Computed values

GGA-PBE predicts that ScSiTi in P4/nmm, No. 129 has a cell volume per atom of 18.2 A^3/atom. r²SCAN+rVV10 predicts that C2MgO6Pb in R-3, No. 148 has a cell volume per atom of 11.5 A^3/atom. r²SCAN+rVV10 gives half-Heusler CdLiSb a cell volume per atom of 23.9 A^3/atom. r²SCAN+rVV10 predicts that AgCsF5 in Ima2, No. 46 has a cell volume per atom of 18.1 A^3/atom. r²SCAN+U+rVV10 gives Ca2Fe2O5 in C2, No. 5 a cell volume per atom of 13.3 A^3/atom. As measured, Ca2Fe2O5 (Pnma) has a volume of 12.46 Å³/atom (300 K, diffraction). r²SCAN predicts that Sr9Mn2Bi6O2 in P4mm has a cell volume per atom of 32.2 A^3/atom. r²SCAN+rVV10 gives 2H-NbS2 in P63/mmc a cell volume per atom of 19.6 A^3/atom. HSEsol gives defect chalcopyrite Al2CdTe4 a cell volume per atom of 31.8 A^3/atom. r²SCAN+rVV10 gives Sr2N in R-3m a cell volume per atom of 29.3 A^3/atom. r²SCAN+U predicts that CrMn15O24 in R-3, No. 148 has a cell volume per atom of 10.6 A^3/atom. r²SCAN gives Ca4HgLa2Sr in P4/mmm, No. 123 a cell volume per atom of 40.7 A^3/atom. r²SCAN+rVV10 gives CClLu in C2/m, No. 12 a cell volume per atom of 18.3 A^3/atom.